{"formula": "molybdenum monoboride", "sg": "I4_1/amd", "case": "-0.8% (100) biaxial strain", "xc": "r²SCAN", "lattice constant c [Å]": 16.83, "density [g/cm³]": 8.704, "mean distance to the nearest neighbour [Å]": 2.086, "shortest distance from Mo to its first shell of neighbours [Å]": 2.307, "longest distance from Mo to its first shell of neighbours [Å]": 2.485, "strain normal to the (100) plane [%]": 0.556, "lab value": "unstrained MoB (α, I41/amd): density = 8.65 g/cm³; unstrained MoB (α, MoB type, I41/amd): a = 3.11, c = 16.97 Å"}
{"formula": "Cl5Cs4Tl", "sg": "I4", "case": "uniaxial [100] strain of -1.2%", "xc": "r²SCAN", "lattice constant c [Å]": 6.965, "density [g/cm³]": 3.713, "mean distance to the nearest neighbour [Å]": 3.280, "shortest distance from Tl to its first shell of neighbours [Å]": 2.979, "longest distance from Tl to its first shell of neighbours [Å]": 3.289, "mean transverse strain [%]": 0.345}
{"formula": "As5In6N", "sg": "P31m", "case": "-1% (10-10) biaxial strain", "xc": "r²SCAN", "lattice constant c [Å]": 6.778, "density [g/cm³]": 5.842, "mean distance to the nearest neighbour [Å]": 2.432, "shortest distance from As to its first shell of neighbours [Å]": 2.590, "longest distance from As to its first shell of neighbours [Å]": 2.695, "strain normal to the (10-10) plane [%]": 0.854}
{"formula": "Au4Ti", "sg": "I4/m", "case": "uniaxial [100] strain of +0.75%", "xc": "r²SCAN", "lattice constant c [Å]": 3.951, "density [g/cm³]": 16.35, "mean distance to the nearest neighbour [Å]": 2.805, "shortest distance from Au to its first shell of neighbours [Å]": 2.790, "longest distance from Au to its first shell of neighbours [Å]": 3.059, "mean transverse strain [%]": -0.312, "lab value": "unstrained Au4Ti (tI10, I4/m): a = 6.485, c = 4.002 Å"}
{"formula": "F6NaRbZn", "sg": "P312", "xc": "r²SCAN", "remark": "doubtful: two programs disagree under PBEsol", "lattice constant c [Å]": 5.747}
{"formula": "TaF4", "sg": "I4/mmm", "case": "-3% biaxial strain in the (001) plane", "xc": "r²SCAN+D3(BJ)", "remark": "doubtful", "lattice constant c [Å]": 7.815, "strain normal to the (001) plane [%]": -0.875}
{"formula": "BiF8MgSb", "sg": "Cm", "xc": "r²SCAN+D3(BJ)", "remark": "doubtful", "lattice constant c [Å]": 4.842}
{"formula": "CuLaO3", "sg": "R-3c", "case": "-1% (10-10) biaxial strain", "xc": "r²SCAN", "lattice constant c [Å]": 13.04, "density [g/cm³]": 7.333, "mean distance to the nearest neighbour [Å]": 2.043, "shortest distance from Cu to its first shell of neighbours [Å]": 1.930, "longest distance from Cu to its first shell of neighbours [Å]": 1.950, "strain normal to the (10-10) plane [%]": 1.053, "lab value": "unstrained CuLaO3 (trigonal, R-3c): a = 5.499, c = 13.217 Å"}
{"formula": "Sc3CuIn2", "sg": "P4/mmm", "xc": "r²SCAN", "remark": "doubtful: two programs disagree under PBEsol", "lattice constant c [Å]": 11.32}
{"formula": "tetragonal KN3", "sg": "I4/mcm", "case": "-3% uniaxial strain along [100]", "xc": "r²SCAN", "lattice constant c [Å]": 7.078, "density [g/cm³]": 2.088, "mean distance to the nearest neighbour [Å]": 1.609, "shortest distance from N to its first shell of neighbours [Å]": 1.176, "longest distance from N to its first shell of neighbours [Å]": 1.176, "mean transverse strain [%]": 0.932, "lab value": "unstrained KN3 (I4/mcm): density = 2.04 g/cm³ (293 K); unstrained KN3 (KHF2 type, tetragonal, I4/mcm): a = 6.094, c = 7.056 Å (X-ray diffraction)"}
{"formula": "Nb5Ru", "sg": "P4/mmm", "case": "uniaxial [100] strain of +0.8%", "xc": "r²SCAN", "lattice constant c [Å]": 9.818, "density [g/cm³]": 9.080, "mean distance to the nearest neighbour [Å]": 2.806, "shortest distance from Nb to its first shell of neighbours [Å]": 2.779, "longest distance from Nb to its first shell of neighbours [Å]": 3.343, "mean transverse strain [%]": -0.285}
{"formula": "rhombohedral barium titanate", "case": "uniaxial [11-20] strain of +0.5%", "xc": "r²SCAN", "lattice constant c [Å]": 6.978, "density [g/cm³]": 5.950, "mean distance to the nearest neighbour [Å]": 2.065, "shortest distance from Ti to its first shell of neighbours [Å]": 1.879, "longest distance from Ti to its first shell of neighbours [Å]": 2.164, "mean transverse strain [%]": -0.148, "lab value": "unstrained BaTiO3 (R3m): a = 5.657, c = 6.957 Å (diffraction); unstrained BaTiO3 (phase not stated): density = 6.02 g/cm³ (with 0.45 wt% Fe2O3)"}
{"formula": "GeH2S", "sg": "Cm", "xc": "r²SCAN+rVV10", "remark": "doubtful: two programs disagree under rev-vdW-DF2", "lattice constant c [Å]": 7.668}
{"formula": "zirconium carbosulfide MAX phase", "sg": "P6_3/mmc", "case": "-1.5% (10-10) biaxial strain", "xc": "r²SCAN", "lattice constant c [Å]": 12.02, "density [g/cm³]": 6.186, "mean distance to the nearest neighbour [Å]": 2.396, "shortest distance from Zr to its first shell of neighbours [Å]": 2.307, "longest distance from Zr to its first shell of neighbours [Å]": 2.334, "strain normal to the (10-10) plane [%]": 1.014, "lab value": "unstrained Zr2CS (P63/mmc): density = 6.2 g/cm³; unstrained Zr2CS (hexagonal, P63/mmc): a = 3.4, c = 12.11 Å"}
{"formula": "As4CdSi2Zn", "sg": "I-4", "case": "-1% (100) biaxial strain", "xc": "HSE06", "lattice constant c [Å]": 10.87, "density [g/cm³]": 4.905, "mean distance to the nearest neighbour [Å]": 2.403, "shortest distance from Zn to its first shell of neighbours [Å]": 2.488, "longest distance from Zn to its first shell of neighbours [Å]": 2.492, "strain normal to the (100) plane [%]": 0.930}
{"formula": "Cl6KPb2Tl", "sg": "R3", "case": "+1% (10-10) biaxial strain", "xc": "r²SCAN", "lattice constant c [Å]": 19.30, "density [g/cm³]": 4.288, "mean distance to the nearest neighbour [Å]": 2.926, "shortest distance from K to its first shell of neighbours [Å]": 3.145, "longest distance from K to its first shell of neighbours [Å]": 3.237, "strain normal to the (10-10) plane [%]": -1.278}
{"formula": "ZrAs2O6F2", "sg": "P-3m1", "xc": "HSE06+D3", "remark": "doubtful: two programs disagree under rVV10", "lattice constant c [Å]": 6.093}
{"formula": "AuN2Te", "sg": "P-1", "xc": "r²SCAN+D3(BJ)", "remark": "doubtful", "lattice constant c [Å]": 8.249}
{"formula": "Mg3O4Zn", "sg": "R-3m", "case": "uniaxial [1-100] strain of +0.8%", "xc": "r²SCAN", "lattice constant c [Å]": 29.14, "density [g/cm³]": 4.462, "mean distance to the nearest neighbour [Å]": 2.099, "shortest distance from Zn to its first shell of neighbours [Å]": 2.132, "longest distance from Zn to its first shell of neighbours [Å]": 2.151, "mean transverse strain [%]": -0.167}
{"formula": "Cu2SrTe2", "sg": "I4/mmm", "case": "uniaxial [100] strain of +1.2%", "xc": "HSE06", "lattice constant c [Å]": 14.12, "density [g/cm³]": 6.258, "mean distance to the nearest neighbour [Å]": 2.844, "shortest distance from Cu to its first shell of neighbours [Å]": 2.678, "longest distance from Cu to its first shell of neighbours [Å]": 2.971, "mean transverse strain [%]": -0.209}
{"formula": "1T-platinum disulfide", "sg": "P-3m1", "case": "+1.5% (10-10) biaxial strain", "xc": "HSE06+D3", "lattice constant c [Å]": 5.249, "density [g/cm³]": 7.529, "mean distance to the nearest neighbour [Å]": 2.368, "shortest distance from S to its first shell of neighbours [Å]": 2.368, "longest distance from S to its first shell of neighbours [Å]": 2.379, "lab value": "unstrained PtS2 (CdI2 type, P-3m1): a = 3.544, c = 5.029 Å, density = 7.7 g/cm³ (single crystal, slightly Pt-deficient, hydrostatic weighing)"}
{"formula": "TlGaSSe", "sg": "P63mc", "xc": "r²SCAN+D3(BJ)", "remark": "doubtful", "lattice constant c [Å]": 16.30}
{"formula": "AsBaBrCa", "sg": "R-3m", "xc": "r²SCAN", "remark": "doubtful: two programs disagree under PBEsol", "lattice constant c [Å]": 38.92}
{"formula": "AlGa2N4Sc", "sg": "P-42m", "case": "-2.4% (100) biaxial strain", "xc": "r²SCAN", "lattice constant c [Å]": 4.416, "density [g/cm³]": 4.760, "mean distance to the nearest neighbour [Å]": 1.929, "shortest distance from Al to its first shell of neighbours [Å]": 1.892, "longest distance from Al to its first shell of neighbours [Å]": 1.892, "strain normal to the (100) plane [%]": 2.724}